* tetragonal Pt2ThSe4 in P4_2/mmc, tetragonal: r2SCAN meta-GGA bulk modulus K 67 GPa
* YAlN2 in P3121: HSE06, of the electrons alone, at long wavelengths n_max − n_min 0.033, refractive index (RI) 2.310
* rhombohedral TlPb6BiNiSi6O21 in R3c, rhombohedral: r2SCAN meta-GGA V/N 14.8 Å^3/atom
* cubic NbW3C3 in Pm-3m, cubic: DFT (PBEsol) modulus of rigidity 227 GPa, E 562 GPa
* rhombohedral CsW6Sb2O24(NO2) in R3, rhombohedral: r2SCAN+U net magnetization 0.00 μB per atom
* tetragonal GaGeSbO6 in P4_2nm, tetragonal: r2SCAN meta-GGA V/N 10.2 Å^3/atom
* wurtzite gallium phosphide in P6_3mc, hexagonal: r2SCAN meta-GGA modulus of rigidity 57 GPa, E 141 GPa [expt.: GaP (F-43m): shear modulus = 56 GPa (polycrystal, 298 K), Young's modulus = 140 GPa]
* Ag3Br in I4/mmm: rev-vdW-DF2 theoretical E_gap 0.00 eV
* rhombohedral KHf2V3O12 in R-3c, rhombohedral: r2SCAN+U bulk modulus K 93 GPa
* monoclinic TaBi7H2 in C2/m, monoclinic: r2SCAN, intrinsic part, bands filled at 300 K spin Hall conductivity (r2SCAN) 567 ħ/e S/cm, SHC for spin along the spin-current direction (r2SCAN) 299 ħ/e S/cm
* orthorhombic Y3Pt3InSb2 (051) in Imm2, orthorhombic: r2SCAN meta-GGA surface formation energy 1.22 J m⁻²
* ZrSeS in P3m1: HSE06 hybrid DFT theoretical E_gap 1.32 eV [expt.: ZrSeS (alloy, P-3m1): band gap = 1.32 eV (optical absorption)]